Simulation summary

crystal; symmetry; system; method; result; experiment
Al5NP3As; Imm2; (100) facet, 3.8 Å film; HSE12s; calculated minimum vertical band gap 1.942 eV; -
CaMgP2Se6; R3; 2D slab, 3 layers; MGGAC; calculated minimum vertical band gap 3.039 eV; -
SnPtSe4 (tin platinum selenide); C2/m; 2D slab, 3 layers; DFT-HSE06; calculated minimum vertical band gap 1.509 eV; -
NaF3 (sodium fluoride); R-3m; (11-20) facet, 3.7 Å film; DFT-HSE06; calculated minimum vertical band gap 4.833 eV; -
barium zinc oxide (BaZnO2); Pna2_1; -; DFT-HSE06; calculated minimum vertical band gap 3.907 eV; -
ordered Sr0.2Ca0.8S; C2/m; (010) facet, 8.1 Å film; DFT-HSE06; calculated minimum vertical band gap 3.271 eV; -
Fr2HgF2Cl2; I4/mmm; (100) facet, 7.4 Å film; DFT-r2SCAN; calculated minimum vertical band gap 3.011 eV; -
Hf3PtS8 (hafnium platinum sulfide); P2/m; 2D slab, 1 layer; HSE06+D3(BJ); "calculated minimum vertical band gap 2.126 eV; hole effective mass (harmonic mean over directions) 0.388 m_0"; -
BeZn3Se4 (beryllium zinc selenide); R3m; (11-20) facet, 9.7 Å film; DFT-r2SCAN; calculated minimum vertical band gap 2.649 eV; -
ordered Ga0.25Al0.75As0.25Sb0.75; P3m1; (11-20) facet, 6.4 Å film; sX-LDA; calculated minimum vertical band gap 0.930 eV; -
ordered In0.6Al0.4P0.4As0.6; Imm2; (100) facet, 6.2 Å film; DFT-HSE06; calculated minimum vertical band gap 1.343 eV; -
α-PbO2-type titanium(IV) oxide; -; (110) facet, 10.5 Å film; vdW-DF-C09; calculated minimum vertical band gap 2.711 eV; bulk TiO2 (anatase, I41/amd): smallest direct gap = 3.98 eV (experiment quoted from earlier work)